Formula; Symmetry; System; experiment; Method; Remark; Result
barium stannate; Imma; uniaxially strained by +1.6% along [001]; -; PBEsol; -; maximum first-shell Sn–neighbour separation r_max 2.081 Å
Cr2Ge3Hf2Ti; Cmcm; -; -; PBE; -; net spin moment 0.3 μ_B/atom
Ga2RuSc4Zn; R-3m; uniaxially strained by -1.5% along [0001]; -; PBE; -; calculated VBM–CBM gap 0.0 eV
calcium nitride chloride; R-3m; uniaxial [0001] strain of -3%, laterally clamped; -; PBE+D3(BJ); -; "strain energy 6.394 meV atom⁻¹; uniaxial stress (+ tensile, − compressive) -3.740 GPa"
ordered Sn0.4Si0.6C; R3m; -; -; PBE; -; formation energy from the elements 0.4 eV atom⁻¹
ordered Zr0.5Ti0.5Si0.5Ge0.5; Pm; under 12 GPa; -; LDA; -; average DOS within approximately ±0.2 eV of the Fermi level 0.251 states/eV per atom
ordered Ga3.5Al0.5NAs3; R3m; -; -; MACE-MPA-0 (machine-learned potential); -; average volume per atom 20 Å3/atom
ordered GeZr0.5Ti0.5O3; Pmm2; -; -; PBE; -; formation energy from the elements -2.3 eV atom⁻¹
CaHf2O6Pb; Pmm2; -; -; LAK; -; formation energy from the elements -3.3 eV atom⁻¹
beta1-Cu3Al; Fm-3m; -; -; PBE; -; average volume per atom 13 Å3/atom
olivine lithium nickel phosphate; -; -; -; r2SCAN; -; calculated k-mesh bandgap (can be wider than the actual bandgap, values under 0.1 eV given as 0) 2.86 eV
NaTaN2; R-3m; -; -; r2SCAN; -; formation energy from the elements -0.9 eV atom⁻¹
ordered ZnS0.5Se0.5; P3m1; (0001) plane strained biaxially by +0.75%; -; HSE06@PBE; -; calculated VBM–CBM gap 2.8 eV
GeO2Zn; P4/nmm; -; -; rev-vdW-DF2; -; "crystallographic density Dx 5.184 g/cm³; average distance from each atom to its closest neighbor 2.025 Å; unit-cell edge length a 3.798 Å; ⟨d⟩ from the Zn site to its 4 NNs 1.987 Å"
AuNiSe2; Amm2; under 4.5 GPa; -; PBEsol; -; "unit-cell edge length a 16.76 Å; length of lattice vector b 3.678 Å; lattice parameter c 7.569 Å; crystallographic density Dx 8.831 g/cm³; average distance from each atom to its closest neighbor 2.357 Å; shortest Se–X distance (X in the first shell) 2.296 Å"
YAl4N5; R-3m; -; -; PBEsol; -; hole conductivity effective mass (directional harmonic mean) 0.454 m_0
manganese(III) sulfide; R-3c; -; -; HSE06; -; calculated VBM–CBM gap 0.0 eV
As2Cl2SnV; P2/m; under 1 GPa; -; LDA; -; net spin moment 0.1 μ_B/atom
cubic zirconia; Fm-3m; -; band gap 5.8 eV (cubic fluorite, indirect); revTPSS; -; calculated VBM–CBM gap 3.5 eV
ω-Ta; P6/mmm; -; -; r2SCAN; -; "average DOS within approximately ±0.2 eV of the Fermi level 0.979 states/eV per atom; mean carrier speed at the Fermi energy 4.916 10⁵ m/s; elastic constant C11 307.0 GPa; elastic constant C12 173.0 GPa; elastic constant C13 78.63 GPa; elastic constant C33 451.5 GPa"
BaCd2Sb2; P-3m1; -; -; WC; doubtful; average DOS within approximately ±0.2 eV of the Fermi level 0.048 states/eV per atom
Ba2TiRuO6; P4/mmm; -; -; PBEsol; doubtful; "spin polarization P close to the Fermi level 16.48 %; largest local magnetic moment (spin contribution) 0.376 μB"
HO2Ta; P4/mmm; in the TaO2F lattice; -; PBE; doubtful; hole conductivity effective mass (directional harmonic mean) 1.827 m_0
scandium monogermanide; Cmcm; (100) plane strained biaxially by +1%; -; r2SCAN; -; "average DOS within approximately ±0.2 eV of the Fermi level 0.469 states/eV per atom; mean carrier speed at the Fermi energy 4.700 10⁵ m/s"
TiNb2CN2; P3m1; -; -; LDA; -; average volume per atom 10 Å3/atom
B2 YZn; Pm-3m; at 2 GPa; YZn (Pm-3m) at ambient pressure: volume 22.56 Å³/atom (diffraction); PET-OMat-S (machine-learned potential); -; average volume per atom 22 Å3/atom
λ-Ta2O5; Pbam; at 10 GPa; -; r2SCAN; doubtful: it includes the strain energy of another functional's geometry; enthalpy with the I4/mmm phase taken as zero -542.8 meV atom⁻¹
AlCuGa; R-3m; -; -; PET-OMat-S (machine-learned potential); -; "Voigt–Reuss–Hill shear modulus 28.19 GPa; Young's modulus E in the Hill approximation 76.10 GPa; elastic constant C11 131.7 GPa; elastic constant C12 63.83 GPa; elastic constant C13 59.53 GPa; elastic constant C33 130.6 GPa"
NaPF4; R-3m; -; -; PET-MAD-S 1.6+D3(BJ) (machine-learned potential); -; formation energy from the elements -2.1 eV atom⁻¹
CuPt-ordered InGaP2; R3m; -1.2% biaxial strain in the (10-10) plane; unstrained InGaP2 (alloy, F-43m): highest zone-centre phonon 372 cm⁻¹ (infrared transmission); GFN1-xTB (tight binding); without LO-TO splitting; highest Γ-point phonon frequency 355 1/cm
MgNb3; Pm-3n; -; -; PBE; -; average DOS within approximately ±0.2 eV of the Fermi level 1.503 states/eV per atom
alpha-tin; Fd-3m; -; "Debye temperature 210 K (gray, calorimetric, low-temperature limit); Sn (I41/amd): Vickers hardness 5 kgf/mm² (typical value), longitudinal speed of sound 3380 m/s (293 K); Sn (β-Sn (white), I41/amd): transverse speed of sound 1650 m/s (293 K)"; GFN1-xTB (tight binding); -; "estimated Vickers hardness (empirical correlation) 2.706 GPa; longitudinal wave speed cL in a polycrystal 3.800 km s⁻¹; transverse elastic wave velocity in the polycrystal 1.769 km s⁻¹; Debye temperature from elastic wave velocities 182.3 K"